DFT results

monoclinic Sc2GaN3 (space group C2/m, No. 12) by DFT (PBE) => E_form -1.23 eV per atom
hexagonal BaTiS3 (space group P63/mmc, No. 194) by SevenNet-0 (machine-learned potential) => atomic volume 23.6 Å³/atom [expt.: volume = 22.92 Å³/atom (diffraction)]
trigonal KAu3O2 (space group P-3m1, No. 164) by MACE-MPA-0 (machine-learned potential) (remark: doubtful: it relaxed to a cell whose proportions differ from the given one's by over 8%) => elastic stiffness c11 18.58 GPa, elastic stiffness c12 10.36 GPa, elastic stiffness c13 4.23 GPa, elastic stiffness c33 16.35 GPa, elastic stiffness c44 0.09 GPa
Ni8Ge3Si5 (space group Cm) by DFT (PBEsol) => atomic volume 12.3 Å³/atom
monoclinic Cs4PdNiAs4 (space group C2/m, No. 12) by LAK (remark: doubtful: it includes the strain energy of another functional's geometry) => E_form -0.57 eV per atom
cubic ordered Ga0.75Al0.25N (space group P-43m, No. 215), -0.5% [111] uniaxial strain by HSE06@PBE => calculated minimum direct band gap 3.405 eV [expt.: Ga0.75Al0.25N (alloy, P63mc): band gap = 3.95 eV (film, 106 nm, 300 K, spectroscopic ellipsometry)]
cubic perovskite CsCdF3 (space group Pm-3m, No. 221) by r2SCAN+D3(BJ) (remark: doubtful) => hole eff. mass (directional harmonic avg.) 1.071 m₀
orthorhombic V2Mo2Ge3Si5 (space group Amm2, No. 38) by DFT (PBE) => E_form -0.27 eV per atom
tetragonal Hf5SiN8 (space group I-4, No. 82) by DFT (PBE) => unit cell dimension a 7.435 Å, unit-cell parameter c 6.651 Å, mass density 9.326 g cm⁻³, avg. NN distance rNN 1.930 Å, shortest N–X distance (X in the first shell) 1.791 Å, longest N–X distance (X = first-shell neighbor) 2.148 Å
tetragonal LiAlSi (space group P4/nmm, No. 129) by SevenNet-l3i5 (machine-learned potential) => atomic volume 18.0 Å³/atom [expt.: LiAlSi (F-43m): volume = 17.38 Å³/atom (diffraction)]
rutile FeF2, under +3.38% shear between [110] and [001] by MACE-MPA-0 (machine-learned potential) (remark: without LO-TO splitting) => ω_max(Γ) 397 cm-1 [expt.: unstrained FeF2 (P42/mnm): highest zone-centre phonon = 494 cm⁻¹ (Raman)]
hexagonal WSSe (space group P-6m2, No. 187), -2.4% biaxial (0001) strain at constant perpendicular cell length by PBE+D3(BJ) => energy difference ΔE with respect to the unstrained lattice 20.17 meV/atom, mean in-plane normal stress in the tension-positive convention -7.337 GPa
GaP by PBEsol+D3(BJ) => relative permittivity εr (electronic contribution, averaged over directions) 10.43, long-wavelength refractive index n∞ averaged over polarisation directions 3.230, extraordinary minus ordinary refractive index 0.000 [expt.: electronic permittivity = 9.11 (zincblende, 300 K, derived from refractive index data), refractive index = 3.45 (at 560 nm)]
PbSi5N8 (space group R-3m) by HSE06@PBE => calculated minimum direct band gap 2.314 eV
tetragonal HgGeSeTe (space group P4/mmm, No. 123) by DFT-LDA => elastic stiffness c13 34.29 GPa, elastic stiffness c33 116.9 GPa, elastic stiffness c44 16.82 GPa, Poisson's ratio νH in the Hill approximation 0.313, longitudinal sound velocity vl (polycrystalline) 3.585 km/s, transverse sound velocity vt of the polycrystalline aggregate 1.871 km/s
Si11C (space group Cm), +3% shear strain between [010] and [001] by GFN1-xTB (tight binding) => calculated band gap 0.00 eV
Fe4Co3Pd (space group Cmmm) by DFT (PBEsol) => net spin moment 2.13 μB/atom
orthorhombic LiAg3O2 (space group Ibam, No. 72), under biaxial strain of +0.75% in the (001) plane by PET-OMAD-S (machine-learned potential) => atomic volume 13.8 Å³/atom [expt.: unstrained LiAg3O2 (Ibam): volume = 14.10 Å³/atom (diffraction)]
monoclinic RbMg4ScAs4 (space group P2/m, No. 10), under biaxial strain of +3% in the (001) plane by PET-OMat-S (machine-learned potential) => energy difference ΔE with respect to the unstrained lattice 11.97 meV/atom, mean in-plane normal stress in the tension-positive convention 2.518 GPa
Zr4Mo5Fe3 (space group C2/m) by DFT (PBE) => atomic volume 16.9 Å³/atom
monoclinic wolframite ScNbO4 by SevenNet-l3i5 (machine-learned potential) => E_form -3.01 eV per atom
IrSb3 (space group Im-3), on the lattice of CoSb3 by PET-OMAD-S (machine-learned potential) => longitudinal sound velocity vl (polycrystalline) 4.979 km/s, transverse sound velocity vt of the polycrystalline aggregate 2.575 km/s, Debye temperature from elastic wave velocities 303.1 K [expt.: unstrained IrSb3 (skutterudite, Im-3): longitudinal speed of sound = 4675 m/s (298 K, ultrasonic), transverse speed of sound = 2717 m/s (298 K, ultrasonic), Debye temperature = 303 K]
LuScTa2O8 (space group P2), +2.25% uniaxial strain along [001] by DFT (PBE) => longest Lu–X distance (X = first-shell neighbor) 2.288 Å, ⟨ε⊥⟩ -0.680 %
ScIn3O6 (space group P-3m1), -0.8% uniaxial strain along [11-20] by DFT (PBE) => ⟨ε⊥⟩ 0.317 %